Calculated properties

PBE0@PBE gives Y3BiO4Se2 in Amm2, orthorhombic a calculated lowest direct band-gap energy E_dir of 3.767 eV. HSE06@PBE gives CdS in P63/mmc (+1% biaxial strain in the (11-20) plane) a calculated lowest direct band-gap energy E_dir of 1.294 eV. In the lab, unstrained CdS (P63mc) shows a band gap of 2.42 eV (bulk). HSE06@PBE predicts that In3AlN4 in Pm, monoclinic (uniaxial strain ∥ [010]: -1.5%) has a calculated lowest direct band-gap energy E_dir of 1.194 eV. HSE gives a two-dimensional (2D) nanosheet of MoTe2 a calculated lowest direct band-gap energy E_dir of 1.551 eV. HSE predicts that alpha-Li3N ((0001) plane strained biaxially by +2%, remaining dimensions unchanged) has a calculated lowest direct band-gap energy E_dir of 2.120 eV. HSE gives Pb2BeS2Se in P3m1, trigonal a calculated lowest direct band-gap energy E_dir of 1.537 eV. HSE06@PBE predicts that GeSi3 in Cm, monoclinic (-2% (001) biaxial strain) has a calculated lowest direct band-gap energy E_dir of 1.096 eV. rSCAN gives a two-dimensional (2D) nanosheet of BiAs3Se3Te3 a calculated lowest direct band-gap energy E_dir of 0.834 eV. HSE06@PBE predicts that Cd3Zn3S5Te in P3m1 has a calculated lowest direct band-gap energy E_dir of 1.013 eV. HSE predicts that zinc-blende GaN in F-43m has a calculated lowest direct band-gap energy E_dir of 3.232 eV. Measurements on it find a band gap of 3.23 eV (zincblende, direct, modulated photoreflectance). GW (G0W0 from PBE) predicts that 2H-SnS2 in P-3m1, trigonal (uniaxial strain ∥ [1-100]: +1%) has a calculated lowest direct band-gap energy E_dir of 2.474 eV. Experimentally, unstrained SnS2 (CdI2 type (C6), P-3m1) has a smallest direct gap of 2.88 eV (direct transition, optical absorption). HSE03 gives YSc4GaN6 in Cm, monoclinic (cell parameters taken from YSc4InN6) a calculated lowest direct band-gap energy E_dir of 1.436 eV. PBE+D3 gives MgZn5O6 in P3m1, trigonal a calculated lowest direct band-gap energy E_dir of 1.246 eV. GLLB-SC predicts that α-CdSO4 (uniaxial strain ∥ [001]: -1.5%) has a calculated lowest direct band-gap energy E_dir of 5.895 eV. GGA-PBE predicts that Li2TaNbO6 in R-3, rhombohedral (+2.4% (0001) biaxial strain) has a calculated lowest direct band-gap energy E_dir of 2.919 eV. GW (G0W0 from PBE) gives cubic PbTiO3 in Pm-3m (started as Pm-3m) a calculated lowest direct band-gap energy E_dir of 2.835 eV. HSE gives zinc-blende InSb in F-43m a calculated lowest direct band-gap energy E_dir of 0.207 eV. As measured, InSb (F-43m) has a band gap of 0.17 eV (sphalerite, 300 K, direct). B3LYP gives tetragonal zircon BiVO4 in I41/amd a calculated lowest direct band-gap energy E_dir of 4.143 eV. HSEsol gives cubic SrTiO3 in Pm-3m, cubic (uniaxial [110] strain of +2%, laterally clamped) a calculated lowest direct band-gap energy E_dir of 3.519 eV. In the lab, unstrained SrTiO3 (cubic perovskite, Pm-3m) shows a smallest direct gap of 3.77 eV (single crystal, 300 K, spectroscopic ellipsometry). LDA predicts that a two-dimensional (2D) nanosheet of TlGaS2 (in-plane strain: +2%, biaxial) has a calculated lowest direct band-gap energy E_dir of 1.153 eV. PBE0 predicts that SnGeSi14 in P-42m, tetragonal has a calculated lowest direct band-gap energy E_dir of 1.542 eV. PBE0 gives Tl4Ga4S3Se5 in P3m1, trigonal (-2% (0001) biaxial strain) a calculated lowest direct band-gap energy E_dir of 1.671 eV. HSE06@PBE gives CuAu-ordered GaAlN2 (uniaxial strain ∥ [001]: +3%) a calculated lowest direct band-gap energy E_dir of 3.800 eV. GW (G0W0 from PBE) gives HfSSe in P21/m (+0.8% uniaxial strain along [001]) a calculated lowest direct band-gap energy E_dir of 1.480 eV. GGA-PBE gives AgScF4 in R-3m, rhombohedral (cell parameters taken from NaScF4) a calculated lowest direct band-gap energy E_dir of 2.618 eV. HSE06@PBE predicts that Zn2SiO4 in I-42d, tetragonal (+0.75% (001) biaxial strain) has a calculated lowest direct band-gap energy E_dir of 4.731 eV. When unstrained Zn2SiO4 (willemite, R-3) is measured, the band gap is 5.4 eV. r²SCAN+D3(BJ) gives Cs2PbSnCl6 in P4/mmm (+2.25% shear strain between [110] and [001]) a calculated lowest direct band-gap energy E_dir of 1.635 eV. RPBE gives SnZnO2 in P4mm, tetragonal (at 4 GPa) a calculated lowest direct band-gap energy E_dir of 1.076 eV. HSE06@PBE gives Sn2PtS5Se in Cm (+3% biaxial strain in the (100) plane) a calculated lowest direct band-gap energy E_dir of 1.636 eV. HSE06@PBE predicts that BaPbN2C2S2Cl2 in Pm, monoclinic (uniaxial strain ∥ [010]: -2.4%) has a calculated lowest direct band-gap energy E_dir of 3.974 eV. GGA-PBE predicts that MgZnO2 in P3m1, trigonal (+1% (0001) biaxial strain) has a calculated lowest direct band-gap energy E_dir of 1.814 eV. In the lab, MgZnO2 (alloy, P63mc) shows a band gap of 4.5 eV (film). GW (G0W0 from PBE) predicts that ScBN2 in R3m, rhombohedral (cell parameters taken from AlBN2) has a calculated lowest direct band-gap energy E_dir of 3.863 eV.